Simulation summary

[PBE+D3(BJ)] In8Se5S3 in P3m1: hole conductivity effective mass (directional harmonic mean) = 0.165 mₑ
[PBE+D3(BJ)] LiO8 in C2/m, +2% biaxial strain in the (001) plane: density of states within about 0.2 eV of the Fermi energy = 0.409 states/eV per atom, strain energy per atom = 1.480 meV per atom, mean in-plane stress σ∥ (positive = tensile) = 1.535 GPa
[GFN1-xTB (tight binding)] anatase TiO2 in I4_1/amd, no. 141 (remark: without LO-TO splitting): highest Γ-point phonon frequency = 536 cm⁻¹ [experiment: highest zone-centre phonon = 639 cm⁻¹ (anatase, powder, Raman)]
[PET-MAD-S 1.6 (machine-learned potential)] rhombohedral Pd4Al3Pb in R3, no. 146 (remark: without LO-TO splitting): highest Γ-point phonon frequency = 303 cm⁻¹
[DFT (PBE)] SiGe in Pmma, -1% biaxial strain in the (001) plane: min. optical phonon freq. at Γ (imag. as negative) = 100.3 cm⁻¹
[revPBE+D3(BJ)] InGaN2 in Cm, -3% uniaxial strain along [001]: hole conductivity effective mass (directional harmonic mean) = 0.214 mₑ
[DFT (PBEsol)] trigonal EuCd2P2 in P-3m1, no. 164, at a pressure of 6 GPa (remark: doubtful): density of states within about 0.2 eV of the Fermi energy = 0.228 states/eV per atom, degree of spin polarisation around EF = 92.23 %
[DFT (PBEsol)] tetragonal ordered Mg0.25Hg0.75Se0.25Te0.75 in P4/mmm, no. 123: ΔHf = -0.3 eV per atom